HSE run on tetragonal TlGaF4 [P4/mmm] (remark: doubtful: two programs disagree under PBEsol) finished: volume = 15.9 Å³ per atom
GGA-PBEsol run on hexagonal BaBr2 [P-62m], -3% uniaxial strain along [1-100] finished: volume = 32.3 Å³ per atom; vs lab value: unstrained BaBr2 (Pnma): volume 33.90 Å³/atom (diffraction)
GGA-PBEsol run on La2PSb [P4/mmm] finished: volume = 30.3 Å³ per atom
HSE run on monoclinic Ta5Pt [C2/m] finished: volume = 17.5 Å³ per atom